Calculated properties

## Rb<sub>2</sub>Bi<sub>3</sub> (Fmmm), neutral vacant Rb site (Va<sub>Rb</sub>) (8-fold site), supercell size: 30 atoms
DFT (LDA) results
DOS within ~0.4 eV of E<sub>F</sub>: 0.452 states/eV per atom

## GaAl<sub>4</sub>P<sub>5</sub> (Cm), C dopant on a P site (C<sub>P</sub>) (site 3 of 5), on 1 of 15 sublattice sites
DFT-r2SCAN results
remark: doubtful: it includes the strain energy of another functional's geometry
substitutional energy: 2.79 eV

## ScAlO3 (R3c)
SevenNet-l3i5 (machine-learned potential) results
atomic volume: 10.0 Å3/atom
experiment: ScAlO3 (Pnma): volume = 9.30 Å³/atom (283 K, diffraction)

## (100)-oriented PtRe2RuSi2 surface (Pmn21), 7.9 Å film
DFT-PBE results
DOS within ~0.2 eV of E<sub>F</sub>: 0.697 states/eV per atom